First-principles data

Crystal; Symmetry; Case; Theory; Remark; Result; experiment
GaIn3Sb4; P-43m, no. 215; -; PBEsol+D3; doubtful: it includes the strain energy of another functional's geometry; GaSb–InSb mixing energy (F-43m endmembers as reference) 9.097 meV/atom; -
KAsS2; R-3m, no. 166; -; PET-OMat-S (machine-learned potential); -; "single-crystal elastic constant C44 27.47 GPa; Hill-averaged Poisson ratio 0.242; polycrystalline longitudinal sound velocity 5.175 km s⁻¹; vt (polycrystal) 3.017 km s⁻¹; Debye characteristic temperature from elastic data 347.7 K"; -
Zn2CdSSe2; I-4m2, no. 119; with the lattice vectors of MgZn2SSe2; PBEsol; -; effective mass of electrons 0.10 m_0; -
WMoC; I41md; -; optB88-vdW; -; electronic density of states near the Fermi level (within about 0.2 eV) 0.407 states/eV per atom; -
hcp Cd; P63/mmc; at 1 GPa; LDA; -; volume per atom 20.0 Å3/atom; Cd (P63/mmc) at ambient pressure: volume = 21.59 Å³/atom (diffraction)
Na (elemental sodium); Im-3m, no. 229; -; PBEsol; -; volume per atom 36.3 Å3/atom; volume = 37.98 Å³/atom (78 K, diffraction)
antifluorite dimagnesium stannide; Fm-3m, no. 225; +3% (001) biaxial strain; optB88-vdW; -; "electronic density of states near the Fermi level (within about 0.2 eV) 0.098 states/eV per atom; energy relative to the unstrained structure 11.41 meV/atom; average of the two in-plane principal stresses (tension taken as positive) 2.123 GPa"; -
TiSiC2; P3m1; -; MACE-MPA-0 (machine-learned potential); -; volume per atom 11.7 Å3/atom; -